[DFT-PBE] lithium vanadium fluoride (LiVF6) (#225): formation enthalpy = -2.84 eV per atom
[DFT-r2SCAN] Ca2SbF4 (#166): formation enthalpy = -3.60 eV per atom
[DFT-r2SCAN] scandium iron silicide (ScFe4Si8) (#139): formation enthalpy = -0.16 eV per atom
[DFT-r2SCAN] Li7Ti10Ni10Al11 intermetallic (#115): formation enthalpy = -0.48 eV per atom
[DFT-PBE] Cs2PdI6 (Fm-3m): formation enthalpy = -0.81 eV per atom
[DFT-PBE] uranium silicide (U2Si) (#12): formation enthalpy = -0.31 eV per atom
[DFT-r2SCAN] manganese zinc phosphide (Mn3ZnP2) (#115): formation enthalpy = -0.35 eV per atom
[DFT-PBEsol] ZrMnIr2 intermetallic (#225): formation enthalpy = -0.43 eV per atom
[DFT-r2SCAN] V3Ni5Pt4 intermetallic (#139): formation enthalpy = -0.37 eV per atom
[BEEF-vdW] potassium sodium antimonide (K2NaSb) (#194): formation enthalpy = -0.46 eV per atom
[r2SCAN+rVV10] OsSBr7 (P1): formation enthalpy = -0.13 eV per atom
[DFT-PBE] ZrNCl3 (#71): formation enthalpy = -1.30 eV per atom
[DFT-r2SCAN] lanthanum technetium nitride (LaTcN3) (#15): formation enthalpy = -0.78 eV per atom
[r2SCAN+rVV10] Sb2S3 (#11): formation enthalpy = -0.27 eV per atom; vs measured: Sb2S3 (amorphous): formation enthalpy -35.2 kcal/mol (298 K, orange form)
[DFT-PBE] cesium silver sulfide (CsAgS) (#63): formation enthalpy = -0.74 eV per atom
[DFT-r2SCAN] NaMn2ScO6 (P21/m): formation enthalpy = -2.45 eV per atom
[DFT-PBE] lithium iron oxide (Li2FeO4) (#82): formation enthalpy = -1.46 eV per atom
[DFT-r2SCAN] lanthanum vanadium oxide (LaVO4) (#63): formation enthalpy = -3.25 eV per atom
[DFT-HSE06] cesium thallium tungsten oxide (CsTlWO4) (#164): formation enthalpy = -1.88 eV per atom
[DFT-r2SCAN] KNaCaBr4 (Imma): formation enthalpy = -2.04 eV per atom
[DFT-r2SCAN] BaAl2 intermetallic (#194): formation enthalpy = -0.20 eV per atom
[r2SCAN+rVV10] PaUO4Cl2 (P-1): formation enthalpy = -3.26 eV per atom
[DFT-PBE] LiInI4 (I-4): formation enthalpy = -0.77 eV per atom
[DFT-r2SCAN] EuB2O3F2 (P63cm): formation enthalpy = -3.13 eV per atom
[r2SCAN+U+rVV10] ThSiO4 (I41/amd): formation enthalpy = -3.70 eV per atom; vs measured: formation enthalpy -2144 kJ/mol (powder, 298 K, oxide melt solution calorimetry)
[DFT-r2SCAN] lanthanum rhodium silicide (LaRhSi) (#129): formation enthalpy = -1.00 eV per atom
[DFT-r2SCAN] Ti2RuH2 (I4/mmm): formation enthalpy = -0.60 eV per atom
[DFT-r2SCAN] barium strontium bismuth oxide (Ba3SrBi2O9) (#164): formation enthalpy = -2.17 eV per atom
[DFT-PBE] rubidium lithium beryllium oxide (Rb2Li8Be2O7) (#8): formation enthalpy = -1.86 eV per atom
[r2SCANh] Ba2TiO3(TeO3) (#160): formation enthalpy = -2.65 eV per atom
[DFT-r2SCAN] Cr2SiB2 (#59), NM calculation: formation enthalpy = -0.28 eV per atom
[r2SCAN+U] Na3W4O13 (I4/mmm): formation enthalpy = -2.20 eV per atom